First-principles data

ordered Cd₀.₅Zn₀.₅S [P4̄m2, tetragonal], under an applied pressure of 4.5 GPa | r²SCAN | calculated min. direct gap: 2.100 eV
ordered PbS₀.₅Se₀.₅ [P4/mmm, tetragonal], +3% strain applied along the [001] axis | HSE06@PBE | calculated min. direct gap: 0.513 eV [measured: unstrained PbS0.5Se0.5 (alloy, Fm-3m): band gap = 0.33 eV (300 K)]
ordered MoS₀.₅SeTe₀.₅ [P3m1, trigonal] | GW (G0W0 from PBE) | calculated min. direct gap: 1.184 eV
cubic titania [Fm3̄m, cubic] | vdW-DF-cx | calculated min. direct gap: 1.850 eV [measured: TiO2 (anatase, I41/amd): smallest direct gap = 3.5 eV]